Computed values

We ran a calculation of effective masses (r2SCAN on HSE06's structure, without spin-orbit coupling) on scheelite ZrGeO4 and found that its DOS effective mass of electrons m_de is 3.81 mₑ, its hole density-of-states effective mass is 9.48 mₑ, its mean hole effective mass m_h* is 3.37 mₑ, its smallest splitting between the lowest and next conduction bands near the conduction band minimum is 0.36 eV, its lightest principal electron mass is 0.91 mₑ and its electron effective mass in the heaviest direction is 3.63 mₑ.

We ran r2SCAN+rVV10 on Ag2AsS2 (Pc) and found that its bulk elastic modulus is 49 GPa.

We ran AMSET (on r2SCAN's bands) on high-temperature BaSiO3 (wavelength: 184, thickness: 2000, diameter: 50, bias: 3, gap: HSE06, bands: semilocal) and found that its μ_n (photodiode) is 14.9 cm2/V·s and its mobility μ_p of holes in the photodiode material is 0.4 cm2/V·s.

We ran strained cells' stresses (r2SCAN) on chalcopyrite ZnSiP2 (I-42d) and found that its longitudinal modulus M passed to AMSET is 174 GPa.

We ran r²SCAN on Ge2Te3 (C2, #5) and found that its shear modulus G is 7 GPa and its Young's modulus is 17 GPa.

Measurements on Cr3Te4 (C2/m) find a saturation moment per atom of 0.986 μB (monoclinic). We ran r²SCAN on Cr3Te4 (C2/m) and found that its net magnetization is 1.43 μ_B/atom.

When MnFe3Al4 (I4/mmm, #139) (gap: HSE06, wavelength: 193, period: 100, width: 30, height: 250) is calculated with r2SCAN, with independent particles, the real part of the film's complex refractive index at 193 nm is 2.08 and the k (film, λ = 193 nm) is 2.18.

We ran r2SCAN+rVV10, calibrated on chalcopyrite ZnSnP2 and found that its ¹¹⁹Sn isomer shift is 1.62 mm/s.

When La3Ni2Ga3 (C2/m, #12) is calculated with r²SCAN, the bulk elastic modulus is 65 GPa.

We ran r2SCAN+U on V2O4F (Cc, #9) and found that its heat of formation is -2.44 eV atom⁻¹.

We ran PBEsol on Ba3Pt7B2 (R-3m, #166) and found that its smallest principal value of the phonon-limited resistivity tensor at room temperature is 14.34 uOhm cm, its resistivity anisotropy ρ_max/ρ_min is 2.61, its phonon contribution to the electrical resistivity at 77 K (Ziman formula) is 4.43 uOhm cm, its temperature coefficient of the phonon-limited resistivity at room temperature is 0.374 % per K, its τ_Drude(300 K) is 22.1 fs and its plasma frequency (PBEsol) is 3.01 eV.

When Ag2ZnSiTe4 (I-4, #82) is calculated with r²SCAN, the heat of formation is -0.22 eV atom⁻¹.

In experiments on CuGaTe2 (I-42d), the thermal conductivity is 8 W/(m K) (polycrystal, 295 K, laser flash with Dulong-Petit heat capacity). We ran Boltzmann equation in r2SCAN on CuAu-ordered CuGaTe2 (temperature: 300) and found that its directionally averaged lattice contribution to the thermal conductivity at room temperature (DFT, r2SCAN) is 13.7 W/(m·K), its 300 K lattice thermal conductivity (LTC) in the lowest-κ direction from r2SCAN Boltzmann transport calculations is 11.96 W/(m·K), its κ_L anisotropy (max/min) at room temperature from the r²SCAN phonon BTE is 1.22, its r2SCAN Boltzmann-equation mean phonon linewidth relative to frequency at room temperature is 0.97 % and its proportion of κ_L due to wave-like phonon tunnelling at room temperature (Boltzmann equation, r2SCAN) is 0.27 %.

We ran G0W0 from r2SCAN (with r2SCAN's spin-orbit coupling added) on zinc-blende GaAs (F-43m, #216) and found that its calculated direct QP gap minus fundamental QP gap (G_0W_0, SOC included) is 0.00 eV.

When Sr5Ir6O18 (Im-3, #204) is calculated with r²SCAN, the mean atomic volume is 13.8 A^3/atom.

When Ag2SiSe3 (Cc, #9) is calculated with HSE06, the calculated VBM–CBM gap is 2.01 eV.

Experiment gives RhTe2 (P-3m1) a density of 8.26 g/cm³ (X-ray density). We ran vdW-DF-cx on CdI2-type RhTe2 and found that its crystallographic density D_x is 8.40 g/cm^3, its signed distance to the hull of all other phases (positive above) is 28 meV atom⁻¹ and its density of states at the Fermi level is 0.54 per eV per atom.

We ran r²SCAN on RhSbO4 (I41md, #109) and found that its net magnetization is 0.00 μ_B/atom.

When Ga2Se3 (phase not stated) is measured, the cohesive energy is 3.37 eV per atom (heats of formation). When beta-Ga2Se3 is calculated with r2SCAN+rVV10, the crystallographic density D_x is 5.08 g/cm^3, the signed distance to the hull of all other phases (positive above) is -24 meV atom⁻¹ and the E_coh is 3.53 eV atom⁻¹.

We ran r²SCAN on YZr2Bi (Cmcm) and found that its maximum zone-center phonon frequency without the nonanalytic correction is 214 cm^-1, its minimum optical vibrational frequency is 55 cm^-1 and its RMS phonon frequency is 136 cm^-1.

When MgS (F-43m) is calculated with r2SCAN+rVV10, the BTE-calculated LTC along the a axis at room temperature using r2SCAN is 41.91 W/(m·K), the lattice thermal cond. κ_latt ∥ b (T = 300 K, r2SCAN, Boltzmann eq.) is 41.91 W/(m·K), the lattice contribution to the c-axis thermal conductivity at room temperature from Boltzmann transport theory at the r2SCAN level is 41.91 W/(m·K), the MFP below which phonons contribute 50% of κ_lat at room temperature (r²SCAN, BTE) is 61.8 nm, the Tr(κ_L)/3 of the isotopically pure material at room temperature (BTE, r2SCAN functional) is 44.27 W/(m·K) and the proportion of heat-carrying phonon scattering due to four-phonon interactions in an r2SCAN BTE calculation at room temperature is 12.0 %.

When KCuSn2 (Cmcm, #63) is calculated with r²SCAN, the λ⟨ω²⟩ (r2SCAN) is 46 meV² and the α²F-weighted log-average phonon energy from r2SCAN is 8.9 meV.

When antiperovskite Ce3AlN (Pm-3m, #221) is calculated with r2SCAN, Reuss's bound at 300 K, the Reuss bulk modulus K_R at room temperature (r2SCAN) is 59.5 GPa.

When CaTi(BO3)2 (R-3) is calculated with HSE06, the mean atomic volume is 10.5 A^3/atom.